Simulation summary

compound  symmetry  system  functional  remark  result  experimental value
rhombohedral ScAs3S6  R3m, no. 160  lattice fixed to that of ScAs3Se6  PET-OMAD-S+D3(BJ) (machine-learned potential)  without LO-TO splitting  maximum zone-center phonon frequency (no LO-TO splitting) 346 cm^-1  -
rhombohedral Na2AgTlBr6  R3, no. 146  -  LDA  doubtful: the gap is so narrow that the bands may be inverted  effective mass of electrons 0.35 m₀  -
tetragonal Ca3AsIBr2  P4/mmm, no. 123  -  PBEsol  -  ΔE_f -1.8 eV atom⁻¹  -
orthorhombic ZnCd3S2Te2  Fmm2, no. 42  -  PET-OMAD-S (machine-learned potential)  without LO-TO splitting  maximum zone-center phonon frequency (no LO-TO splitting) 270 cm^-1  -
tetragonal Mn2B  I4/mcm, no. 140  -  PBEsol  -  cell volume per atom 8 Å³/atom  volume 9.29 Å³/atom (diffraction)
tetragonal LiFeI4  I-4, no. 82  -  PBEsol+SOC  -  calculated band gap 0.4 eV  -
orthorhombic ScZrIr2  Cmmm, no. 65  -  MACE-MPA-0 (machine-learned potential)  doubtful: it relaxed to a cell whose proportions differ from the given one's by over 8%  bulk modulus B_0 171 GPa  -
rhombohedral HfSn2S3Se3  R3, no. 146  -  rVV10  without LO-TO splitting  maximum zone-center phonon frequency (no LO-TO splitting) 301 cm^-1  -
hexagonal KSe  P6_3/mmc, no. 194  -  r2SCAN+D3(BJ)  -  ΔE_f -1.1 eV atom⁻¹  -
2H-TaS2  P63/mmc  +3% uniaxial strain along [11-20]  LDA  -  DOS near E_F (about ±0.2 eV) 0.783 states/eV per atom; strain-induced change in total energy 8.714 meV/atom; axial stress under uniaxial loading (tensile positive) 5.139 GPa  -
triclinic Cs3CuF6  P-1, no. 2  pressurized to 6 GPa  PBEsol  -  lowest q = 0 optical phonon frequency ν_opt (minus sign if imaginary) 56.53 cm^-1  -
orthorhombic LaYGa2  Amm2, no. 38  -  LAK  -  ΔE_f -0.7 eV atom⁻¹  -
Ti2S  P-3m1  on the lattice of Hf2S  HSE06  -  DOS near E_F (about ±0.2 eV) 0.368 states/eV per atom; average electron speed at the Fermi level 3.091 10⁵ m/s  -
RhCuAl2  P4/mmm  -  HSE06  -  calculated band gap 0.0 eV  -
Be2Cd2SeTe3  Amm2  -  PET-MAD-S 1.6 (machine-learned potential)  -  bulk modulus B_0 50 GPa  -
rhombohedral ordered In0.75Al0.25P  R3m, no. 160  -  PBEsol  without LO-TO splitting  maximum zone-center phonon frequency (no LO-TO splitting) 429 cm^-1  -